DFT results

orthorhombic CaLiP (space group Pnma, no. 62); r2SCAN+rVV10; heat of formation -1.21 eV atom⁻¹
K3Ca2Cu2 (space group P-6m2); DFT-r2SCAN; heat of formation -0.02 eV atom⁻¹
SiCl2 (space group P21/m); r2SCAN+rVV10; heat of formation -1.17 eV atom⁻¹
tetragonal IrBa₂O₄ (space group I4/mmm, no. 139); DFT-r2SCAN; heat of formation -2.13 eV atom⁻¹
Rb2PdO2 (space group Immm); DFT-r2SCAN; heat of formation -1.12 eV atom⁻¹
rhombohedral TaNaSi₂P₄ (space group R3m, no. 160); r2SCAN+rVV10; heat of formation -0.44 eV atom⁻¹
hexagonal Cd₂Sm (space group P6/mmm, no. 191); DFT-r2SCAN; heat of formation -0.40 eV atom⁻¹
1T-ZrTe2 (space group P-3m1); DFT-r2SCAN; heat of formation -1.07 eV atom⁻¹; vs expt.: formation enthalpy = -294.1 kJ/mol (powder, 298.15 K, fluorine combustion calorimetry)
monoclinic HfSe₃ (space group P2₁/m, no. 11); r2SCAN+rVV10; heat of formation -1.17 eV atom⁻¹
lautite (CuAsS) (space group Pnma, no. 62); DFT-HSE06; heat of formation -0.26 eV atom⁻¹; vs expt.: formation enthalpy = -64.11 kJ/mol (298 K, EMF with Cu+ solid electrolyte)
monoclinic Cu₂BiLaS₄ (space group Pm, no. 6); DFT-r2SCAN; heat of formation -0.97 eV atom⁻¹
monoclinic Ni₂CsSb₂ (space group C2/m, no. 12); DFT-r2SCAN; heat of formation -0.32 eV atom⁻¹